DFT results

HSE06 hybrid DFT gives AgF6Fr2Ga in Fm-3m a theoretical widest gap near the Fermi level of 4.794 eV and a theoretical gap between filled and empty levels of 4.794 eV.
HSE06 hybrid DFT predicts that a neutral oxygen vacancy (V_{O}) (4-fold site) in ILiNi2O6 in R3 (40-atom supercell) has a theoretical widest gap near the Fermi level of 1.282 eV, a theoretical gap between filled and empty levels of 1.282 eV, a net spin moment of the cell of 0.000 μB and a largest spin moment on one atom of 1.697 μB.
HSE06 hybrid DFT gives phosphorus replacing sulfur (P_{S}) in CdSSeZn in P-4m2 (sublattice concentration 1/8) a theoretical widest gap near the Fermi level of 1.818 eV and a theoretical gap between filled and empty levels of 0.000 eV. In the lab, Cd0.5Zn0.5S0.5Se0.5 (wurtzite, P63mc) shows a band gap of 2.43 eV (film, 300 K, optical transmission).
HSE06 hybrid DFT gives a neutral Cr-on-La antisite in LaCrF6 in Fm-3m (32-atom cell) a theoretical widest gap near the Fermi level of 3.725 eV, a theoretical gap between filled and empty levels of 3.725 eV, a net spin moment of the cell of 15 μB and a largest spin moment on one atom of 2.717 μB.
LC-ωPBE gives Fe substituting for Mn in quadruple perovskite CaCu3Mn4O12 in Im-3 (12.5% Fe) (remark: doubtful) a theoretical widest gap near the Fermi level of 1.397 eV, a theoretical gap between filled and empty levels of 0.000 eV, a net spin moment of the cell of 19 μB and a largest spin moment on one atom of 3.719 μB.
BLYP gives cadmium replacing niobium (Cd_{Nb}) in fergusonite NbO4Y (sublattice concentration 1/4) a theoretical widest gap near the Fermi level of 2.668 eV and a theoretical gap between filled and empty levels of 0.167 eV. Experimentally, undoped NbO4Y (monoclinic fergusonite, C2/c) has a band gap of 4.56 eV (powder, 300 K, diffuse reflectance).
r2SCAN meta-GGA predicts that neutral selenium on the tellurium site (Se_{Te}) in Ga2In2Se3Te in Cm (48-atom supercell) has a theoretical widest gap near the Fermi level of 0.863 eV and a theoretical gap between filled and empty levels of 0.863 eV.
HISS gives tin replacing sulfur (Sn_{S}) (site 2 of 3) in CdCu2S4Si in Pmn2_1 (sublattice concentration 1/16) (remark: doubtful) a theoretical widest gap near the Fermi level of 0.929 eV. Experiment gives undoped CdCu2S4Si (wurtz-stannite, Pmn21) a band gap of 2.45 eV (300 K, indirect).
HSE06 hybrid DFT predicts that AgCdKS2 in P2/c has a theoretical widest gap near the Fermi level of 2.865 eV and a theoretical gap between filled and empty levels of 2.865 eV. When AgCdKS2 (alloy, P-3m1) is measured, the band gap is 1.92 eV (diffuse reflectance).
r²SCAN0 predicts that scheelite-type LuO4V has a theoretical widest gap near the Fermi level of 5.437 eV and a theoretical gap between filled and empty levels of 5.437 eV. Experimentally, LuO4V (I41/amd) has a band gap of 3.79 eV (normal-incidence reflectance maximum).
r²SCAN+SOC gives Pb substituting for Y in YSc4AlN6 in P2/m (1 in 4) a theoretical widest gap near the Fermi level of 0.798 eV and a theoretical gap between filled and empty levels of 0.000 eV.
r2SCAN meta-GGA gives a neutral sulfur vacancy (V_{S}) (site 1 of 3) in Mg2Pb3S3Se2 in Cm (30-atom supercell) a theoretical widest gap near the Fermi level of 0.509 eV and a theoretical gap between filled and empty levels of 0.509 eV.
r²SCAN+rVV10 gives As substituting for P in KGaPH in P3m1 (1 in 9) a theoretical widest gap near the Fermi level of 2.270 eV and a theoretical gap between filled and empty levels of 2.270 eV.
rVV10 predicts that Te substituting for Se (next to 3 Mo) in WMo3S4Se4 in Pmm2 (1 in 8) has a theoretical widest gap near the Fermi level of 0.717 eV and a theoretical gap between filled and empty levels of 0.717 eV.
r²SCANh gives silver replacing magnesium (Ag_{Mg}) in MgO6Sc2Sn in R3 (sublattice concentration 1/4) a theoretical widest gap near the Fermi level of 3.205 eV, a theoretical gap between filled and empty levels of 0.000 eV, a net spin moment of the cell of 1 μB and a largest spin moment on one atom of 0.453 μB.
r²SCAN+D3(BJ)-ATM gives Cd2MgO4Zn in C2/m a theoretical widest gap near the Fermi level of 1.192 eV and a theoretical gap between filled and empty levels of 1.192 eV.
HISS predicts that a neutral Cd vacancy (site 2 of 3) in Mg3Cd4ZnO8 in Pmm2 (32-atom cell) has a theoretical widest gap near the Fermi level of 1.834 eV, a net spin moment of the cell of 2 μB and a largest spin moment on one atom of 0.556 μB.
r²SCAN+D3(BJ) predicts that Ta substituting for Ti in K2Ag2TiS4 in C222 (1 in 4) has a theoretical widest gap near the Fermi level of 1.868 eV and a theoretical gap between filled and empty levels of 0.000 eV.
HSE06 hybrid DFT gives a neutral In vacancy (site 2 of 2) in In4Ga2P3As3 in P-4m2 (24-atom cell) a theoretical widest gap near the Fermi level of 0.664 eV and a theoretical gap between filled and empty levels of 0.000 eV.
r2SCAN meta-GGA predicts that a neutral H interstitial in Cs2PbCl2At2 in I4/mmm (35-atom cell) has a theoretical widest gap near the Fermi level of 2.522 eV and a theoretical gap between filled and empty levels of 2.522 eV.
HSE06 hybrid DFT gives P substituting for Ge in SnGeSi in I-4m2 (1 in 10) a theoretical widest gap near the Fermi level of 0.393 eV and a theoretical gap between filled and empty levels of 0.000 eV.
DFT-LDA gives a neutral lithium vacancy (V_{Li}) (site 2 of 3) in Li7NbO6 in R3 (28-atom supercell) a theoretical widest gap near the Fermi level of 3.575 eV and a theoretical gap between filled and empty levels of 0.052 eV.
TASK gives GeS3Se5Sn3 in Pm a theoretical widest gap near the Fermi level of 1.053 eV and a theoretical gap between filled and empty levels of 1.053 eV.
r2SCAN meta-GGA predicts that selenium replacing tellurium (Se_{Te}) in Be2CuGaTe4 in I-42m (sublattice concentration 1/16) has a theoretical widest gap near the Fermi level of 1.126 eV and a theoretical gap between filled and empty levels of 1.126 eV.